DFT results

We ran r²SCAN+rVV10 on a sheet of Mg<sub>4</sub>H<sub>2</sub>O<sub>5</sub> in P-3m1 (2-layer stack) and found that its computed smallest valence-to-conduction band gap at the same k-point is 3.298 eV.
We ran PBEsol on a (001) slab of CoNiSi<sub>4</sub> in C2/m (12.9 Å thick film) and found that its nearest-neighbor distance averaged over all atoms is 2.281 Å, its slab thickness between the outermost nuclei is 11.86 Å and its shortest nearest-neighbor distance is 2.241 Å.
We ran PBE+D3(BJ) on a sheet of rhombohedral WS<sub>2</sub> (1-layer slab) and found that its cleaving energy is 0.55 J/m².
When In substituting for Si (In<sub>Si</sub>) (site 3 of 3) in ordered Sn<sub>0.25</sub>Si<sub>0.25</sub>Ge<sub>0.5</sub> in P3m1 (site fraction 1/9) is calculated with PBE, the ΔE<sub>sub</sub> is 0.04 eV.
We ran PBEsol on Al3Ag in Pm-3m (remark: doubtful: it includes the strain energy of another functional's geometry) and found that its ΔH<sub>mix</sub> from the Fm-3m end members Al and Ag is 16.17 meV atom⁻¹.
We ran r2SCAN on a (001) slab of NbGe<sub>2</sub> in I4/mmm (12.7 Å thick film) and found that its electronic DOS in a window of about ±0.2 eV centered on the Fermi energy is 0.320 states/eV per atom.
We ran PET-MAD-S 1.6 (machine-learned potential) on W<sub>2</sub>Ta in P-3m1 and found that its mean atomic volume is 16.5 Å^3/atom.
We ran r2SCAN on a neutral vacancy on the Al sublattice (v<sub>Al</sub>) (site 1 of 2) in Al<sub>2</sub>TaVO<sub>8</sub> in Cm (cell size N<sub>atoms</sub> = 36) and found that its computed largest eigenvalue gap in the neighborhood of the Fermi level is 1.545 eV and its computed HOMO-LUMO energy gap ΔE<sub>HL</sub> is 0.411 eV.
We ran PBEsol on a neutral Cu vacancy in IrCoCuAl3 in P4mm (24-atom cell) (remark: doubtful) and found that its total magnetization of the cell is 1.32 Bohr magnetons.
We ran PBEsol on a (010) slab of PdNi<sub>2</sub> in Immm (5.3 Å thick film) and found that its nearest-neighbor distance averaged over all atoms is 2.472 Å, its slab thickness between the outermost nuclei is 3.598 Å and its shortest nearest-neighbor distance is 2.446 Å.
We ran GLLB-SC on a sheet of Sc<sub>2</sub>Ge<sub>2</sub>S<sub>5</sub> in P-3m1 (2-layer stack) and found that its computed energy band gap is 1.62 eV.
We ran r2SCAN on C substituting for N (C<sub>N</sub>) (next to 4 Ga) in ordered In<sub>0.2</sub>Ga<sub>0.8</sub>N in I-4 (site fraction 1/15) (remark: doubtful: the moment doesn't fit the electron count, so bands are partly filled on this k-mesh) and found that its total magnetization of the cell is 0.777 Bohr magnetons and its maximum local spin moment is 0.169 Bohr magnetons.
When the (11-20) surface of wurtzite ZnS in P63mc (3.8 Å film) is calculated with PBE+D3, the computed smallest valence-to-conduction band gap at the same k-point is 3.325 eV. When bulk ZnS (2H, P63mc) is measured, the band gap is 3.91 eV (2 K, gap at Gamma).
We ran r2SCAN on Zr substituting for Ti (Zr<sub>Ti</sub>) (next to 6 N) in Ti<sub>3</sub>CN<sub>2</sub> in P-3m1 (site fraction 1/12) and found that its unit-cell edge length a is 3.046 Å, its lattice parameter c is 7.452 Å, its ⟨d<sub>NN</sub>⟩ (dopant site, 6-fold coordination) is 2.192 Å and its relative variation of the volume per atom is 2.497 %.
We ran r2SCAN on Ga<sub>2</sub>AlAs<sub>3</sub> in Pm and found that its mean atomic volume is 22.8 Å^3/atom.
When NbReSi in P-62m is calculated with PBE, the unit-cell edge length a is 6.873 Å, the lattice parameter c is 3.309 Å, the density is 11.30 g/cm3, the nearest-neighbor distance averaged over all atoms is 2.545 Å and the shortest nearest-neighbor distance is 2.430 Å. As measured, it has a = 6.719, c = 3.485 Å (hexagonal ZrNiAl-type, 300 K, powder XRD).